| Crystal | Symmetry | System | Functional | Remark | Result | experimental value |
|---|---|---|---|---|---|---|
| COS | R3m | at 1.5 GPa | MACE-MPA-0+D3(BJ) (machine-learned potential) | - | lowest optical-branch frequency at the BZ center (negative for an imaginary mode) 109.2 cm^-1 | - |
| CaRhNiSi2 | I-4m2 | uniaxially strained by +2.4% along [110], zero transverse strain | DFT (r2SCAN) | - | average nearest-neighbor distance 2.506 Å; shortest Ni nearest-neighbour distance 2.360 Å; maximum distance from Ni to its first-shell neighbors 2.360 Å | - |
| CaSb2TiO6 | R3 | - | hybrid DFT (HSE06) | - | calculated electronic band gap 3.98 eV | - |
| Sr2SnSe3 | P-3m1 | - | AM05 | - | volume 29.3 Å^3/atom | - |
| LiAgGa2S4 | I-42m | (001) biaxial strain, ε = +1.2% | evGW0@r2SCAN | - | calculated electronic band gap 2.94 eV | - |
| SrAu4P2 | R-3m | - | hybrid DFT (HSE06) | - | formation enthalpy -0.28 eV atom⁻¹ | - |
| Y2O3 (yttria) | P63/mmc | - | DFT-PBEsol | - | formation enthalpy -3.58 eV atom⁻¹ | Y2O3 (Ia-3): formation enthalpy -1900 kJ/mol (298 K) |
| Li2CdSn | F-43m | - | HISS | - | bulk modulus B0 44 GPa | - |
| Sc2SiTe | R-3m | - | hybrid DFT (HSE06) | - | mean density of states in a window of roughly ±0.2 eV centred on EF 0.117 states/eV per atom; Voigt–Reuss–Hill shear modulus 45.29 GPa; Hill Young's modulus EH 112.4 GPa; elastic constant C11 129.4 GPa; elastic constant C12 39.83 GPa; elastic constant C13 47.66 GPa | - |
| Ge3S5Se | Cm | - | rVV10 | - | volume 21.0 Å^3/atom | - |
| Ba2LaNbO6 | C2/m | - | DFT-PBEsol | - | low-frequency dielectric constant 49.5 | static permittivity 45 (Hakki-Coleman resonator) |
| rock-salt aluminum nitride | - | (001) biaxial strain, ε = +2.4% | MEAM (force field) | - | strain energy 14.25 meV per atom; mean in-plane stress (negative in compression) 10.34 GPa | - |
| MgZn5O6 | C222 | - | DFT (r2SCAN) | - | length of lattice vector a 4.553 Å; b lattice parameter 13.66 Å; unit-cell edge length c 4.553 Å; calculated density 5.246 g/cm³; average nearest-neighbor distance 1.968 Å | - |
| K2CaCdBiSb | I212121 | - | DFT (r2SCAN) | - | CBM effective mass 0.11 m_e | - |
| PdAuPtSn2 | P3m1 | - | PET-OMat-S (machine-learned potential) | without LO-TO splitting | highest-frequency Γ mode without LO–TO splitting 180 cm^-1 | - |
| YLiS2 | P2/m | - | HSE06+BSE | - | binding energy Eb of the lowest-energy direct exciton 0.504 eV; real part of the complex refractive index at 589 nm with excitonic effects 2.503 | - |
| TaNbNi | Ima2 | - | MACE-MPA-0 (machine-learned potential) | - | bulk modulus B0 214 GPa | - |
| SrAg2Se2 | I4/mmm | - | PET-OMat-S (machine-learned potential) | - | lowest optical-branch frequency at the BZ center (negative for an imaginary mode) 43.33 cm^-1 | - |
| Te4Sb3AsCl4 | Cm | - | DFT (LDA) | - | volume 28.8 Å^3/atom | - |
| TiSnO4 | I-4m2 | - | hybrid DFT (HSE06) | - | calculated lowest direct band-gap energy E_dir 4.299 eV | - |
| Mg3BN3 (magnesium boron nitride) | P63/mmc | (11-20) biaxial strain, ε = +1% | DFT-PBEsol | - | volume 12.5 Å^3/atom | unstrained Mg3BN3 (P63/mmc): volume 12.46 Å³/atom (diffraction) |
| MgCdSSe | P3m1 | pressure: 2 GPa | TPSSh | - | volume 25.1 Å^3/atom | - |
| AgCd2AlTe4 | I-42m | pressure: 1.5 GPa | DFT (LDA) | - | volume 30.0 Å^3/atom | - |
| Fe2Pd3Ni | C2/m | - | SOGGA11 | - | volume 14.0 Å^3/atom | - |
| Au8OF6 | R-3 | - | DFT (r2SCAN) | doubtful: two programs disagree under PBEsol | average nearest-neighbor distance 2.153 Å; unit-cell edge length c 9.889 Å; mean O-site bond distance (CN = 6) 2.248 Å | - |
| Ti4PAsBi2 | P2/m | - | PET-OMat-S (machine-learned potential) | - | bulk modulus B0 91 GPa | - |
| tetragonal barium peroxide | I4/mmm | -3% [100] uniaxial strain | DFT-PBEsol | - | strain energy 4.835 meV per atom; uniaxial stress σ (positive in tension) -3.035 GPa | - |
| Cu2CdSnSeSTe2 | Cm | - | DFT-PBEsol | - | formation enthalpy -0.25 eV atom⁻¹ | - |
| Ag2MgI4 | P-42m | - | DFT (r2SCAN) | - | lowest optical-branch frequency at the BZ center (negative for an imaginary mode) 24.46 cm^-1; relative permittivity εr (electronic contribution, averaged over directions) 3.939; long-wavelength index of refraction (isotropic average) 1.985; linear birefringence (e-ray index minus o-ray index) -0.012 | - |
| W2GaC | P63/mmc | at 4.5 GPa | MACE-MPA-0 (machine-learned potential) | - | lowest optical-branch frequency at the BZ center (negative for an imaginary mode) 56.98 cm^-1 | - |
| K2NaRhI4Br2 | C2/m | - | DD-r2SCANH | - | calculated electronic band gap 3.26 eV | - |
| ZrMoS4 | Pm | +3% biaxial strain in the (001) plane, other dimensions held | HSE06+D3(BJ) | - | calculated electronic band gap 0.00 eV | - |